1. Mn3GeN (Cmcm): r2SCAN volume 12.9 Å^3/atom
2. NiPtS2 (C2/m): r2SCAN+rVV10 formation energy per atom -0.34 eV/atom
3. Cr2SnBi4 (P-3m1): r2SCAN+rVV10 highest magnetic moment on any atom 2.98 μB, saturation magnetic polarisation J_s 0.00 T, modulus of the electron spin polarization P(E_F) 0.00 %
4. RbNdTa2O6 (P4/mmm), non-spin-polarized: r2SCAN theoretical density 8.68 g cm⁻³, electronic DOS g(E_F) 0.28 per eV per atom
5. HgNi3SbO8 (R-3m), start: HSE06: G₀W₀@HSE06 G0W0 quasiparticle band gap with an HSE06 starting point 1.67 eV, G0W0/HSE06 lowest spin-allowed direct bandgap 1.89 eV, energy separation between spin-up and spin-down conduction band minima from one-shot GW on HSE06 0.22 eV, valence band edge spin splitting (HSE06+G0W0) 0.41 eV
6. Si3O4N2H2 (I-42m): r2SCAN+rVV10 theoretical density 1.85 g cm⁻³, energy above the lowest-energy combination of other phases 29 meV/atom, energy of cohesion 5.66 eV/atom
7. Y2Ti3B2 (P2_1/c): r2SCAN computed energy gap 0.00 eV
8. LiAlHO (Pm), non-spin-polarized: r2SCAN+rVV10 volume 9.6 Å^3/atom
9. Cu2RuO3 (P-1): r2SCAN volume 11.4 Å^3/atom
10. MnGa2Al (P-1): r2SCAN shear modulus μ 50 GPa, Young's modulus 123 GPa
11. Co5Ga4 (I4/mmm): r2SCAN volume 11.7 Å^3/atom
12. MgIn2GeO6 (R3): r2SCAN+U volume 11.2 Å^3/atom
13. ScAl3O6 (R3): r2SCAN theoretical density 4.00 g cm⁻³, energy above the lowest-energy combination of other phases 56 meV/atom, energy of cohesion 6.57 eV/atom
14. Ti3VN4 (Pm-3m): PBEsol computed energy gap 0.00 eV
15. Li2CdSiTe4 (I-4): r2SCAN+rVV10 net magnetic moment μ 0.00 Bohr magnetons per atom
16. FePdSb4 (P2_12_12), double counting: fixed, kelvin: 600: PBEsol+DMFT at 600 K with a fixed double counting relative DMFT spectral weight of the magnetic ions at the poorer gap edge (taken as 0 for no gap or a gap set by a wide band) 0.00 %
17. Fe3Co3Ga2 (Pmmm): r2SCAN highest magnetic moment on any atom 2.95 μB, saturation magnetic polarisation J_s 1.50 T, modulus of the electron spin polarization P(E_F) 12 %, ferromagnetic stabilization energy relative to the lowest competing magnetic order 97 meV per magnetic atom
18. CuNiCoFeO4 (Pm): r2SCAN+U (remark: the magnetic order is undecided) highest magnetic moment on any atom 3.90 μB, saturation magnetic polarisation J_s 0.40 T, ferromagnetic stabilization energy relative to the lowest competing magnetic order -78 meV per magnetic atom
19. BaCdOS (I-4m2), (001) surface: r2SCAN E_surf 0.73 J m⁻²
20. Ba4ZrIr2O12 (R-3m): r2SCAN (remark: the magnetic order is undecided) net magnetic moment μ 0.00 Bohr magnetons per atom
21. MnPoO3 (Pnma): r2SCAN+U shear modulus μ 50 GPa, Young's modulus 130 GPa
22. FeScTaO5 (P4/nmm): r2SCAN+U computed energy gap 2.07 eV
23. FeSi (C2/m): r2SCAN net magnetic moment μ 0.73 Bohr magnetons per atom; vs experimental value: FeSi (phase not stated): saturation moment per atom 0.1 μB (5 K, disordered alloy, per Fe atom, magnetisation measurements)
24. Cr5Ge (P-3m1): r2SCAN net magnetic moment μ 0.00 Bohr magnetons per atom
25. Zn3TeO6 (C2): r2SCAN volume 11.5 Å^3/atom; vs experimental value: Zn3TeO6 (C2/c): volume 11.32 Å³/atom (293 K, diffraction)
26. (130) Ti3Nb2Fe3Ru2Sb5 surface (Imm2): PBEsol E_surf 1.91 J m⁻²
27. La2ZnZrO6 (Cmc2_1): r2SCAN+rVV10 formation energy per atom -3.33 eV/atom
28. Ni2InGaO5 (P-1): r2SCAN+U formation energy per atom -1.67 eV/atom
29. V4SiAs4 (P2_1/m): r2SCAN+rVV10 theoretical density 6.29 g cm⁻³, energy above the lowest-energy combination of other phases 47 meV/atom, energy of cohesion 4.65 eV/atom, electronic DOS g(E_F) 0.29 per eV per atom
30. Mg2MnSnO6 (P63/mcm): r2SCAN+U+rVV10 theoretical density 4.60 g cm⁻³, energy above the lowest-energy combination of other phases 210 meV/atom
31. Th2IrS (I4_1/amd): r2SCAN net magnetic moment μ 0.00 Bohr magnetons per atom
32. V5SiO8 (F-43m): r2SCAN+U shear modulus μ 77 GPa, Young's modulus 205 GPa